DFT results

HSE12 run on Pt₅Au (P4/mmm), +2.4% equibiaxial strain in (001), other strain components zero finished: theoretical bandgap energy = 0.0 eV
LDA run on Hf4Mn (I4/m) finished: theoretical bandgap energy = 0.0 eV
HISS run on ordered Sc₀.₄Ga₀.₂Al₀.₄N (I4̄m2), constrained to the In₂GaAl₂N₅ lattice finished: theoretical bandgap energy = 4.2 eV
PBEsol run on CsCl-type H₄NF, sheared by +1.5% between the [110] and [001] axes finished: theoretical bandgap energy = 6.6 eV
r2SCAN run on delafossite AgInO2 (R-3m), +1.6% biaxial strain in the (11-20) plane finished: theoretical bandgap energy = 0.6 eV; vs experiment: unstrained AgInO2 (R-3m): optical gap 1.9 eV (optical onset)
HSE06+D3 run on carbon disulfide (Pa3̄) finished: theoretical bandgap energy = 4.4 eV
B3LYP run on SrBrI (P4/nmm) finished: theoretical bandgap energy = 5.2 eV; vs experiment: SrBrI (Pnma): optical gap 5.7 eV (78 K)
PBEsol run on Co₂SbAsTe₂ (P2₁) finished: theoretical bandgap energy = 0.2 eV
HSE06 run on Sc₃ZrO (Pm3̄m) finished: theoretical bandgap energy = 0.0 eV
HSE06 run on LiAgAl₂Se₄ (I4̄2m) finished: theoretical bandgap energy = 2.5 eV
HSE06 run on CsNaSe (P4/nmm), on the lattice of RbNaSe finished: theoretical bandgap energy = 3.3 eV
TPSS run on lithium zirconate (Cmmm) finished: theoretical bandgap energy = 3.7 eV; vs experiment: Li2ZrO3 (C2/c): smallest direct gap 5.5 eV (powder, UV-vis diffuse reflectance)
r2SCAN+SOC run on D03 triiron aluminide, (001)-plane biaxial strain: -1% finished: theoretical bandgap energy = 0.0 eV; vs experiment: unstrained Fe3Al (Fm-3m): band gap 0 eV (metallic, no gap)
DD-r2SCANH run on ordered In₀.₅Al₀.₅N (P3m1), uniaxial strain ∥ [11̄00]: +1.6% finished: theoretical bandgap energy = 2.4 eV; vs experiment: In0.5Al0.5N (alloy, wurtzite, P63mc): optical gap 2.56 eV (film, sputtered on sapphire, degenerate n-type 10^20-10^21 cm-3, Burstein-Moss shifted)
PBE0 run on ordered Mg₀.₂Zn₀.₈Se₀.₈Te₀.₂ (Imm2) finished: theoretical bandgap energy = 2.7 eV
HISS+SOC run on BaAgZn₆ (P4/mmm) finished: theoretical bandgap energy = 0.0 eV
HSE06 run on GaAl₂P₃ (P3m1), uniaxial strain ∥ [0001]: -0.8% finished: theoretical bandgap energy = 2.2 eV
HSE06 run on Li₂CdPbO₄ (I4̄2m) finished: theoretical bandgap energy = 2.2 eV
DSH run on ordered CdBr₀.₅Cl₂.₅ (C2) finished: theoretical bandgap energy = 6.0 eV
r2SCAN+rVV10 run on ordered PbS₀.₅Te₀.₅ (R3̄m), pressure: 2 GPa finished: theoretical bandgap energy = 0.7 eV
HSE03 run on NbAu₅ (Cmmm) finished: theoretical bandgap energy = 0.0 eV
GW (G0W0@r2SCAN) run on MgHgS2 (R-3m), at 4 GPa finished: theoretical bandgap energy = 2.7 eV
LDA run on PtZnAg₂ (P6̄m2), constrained to the PtAuAg₂ lattice finished: theoretical bandgap energy = 0.0 eV
DD-RSH-CAM run on Ca₅B₃O₉F (Cm) finished: theoretical bandgap energy = 8.4 eV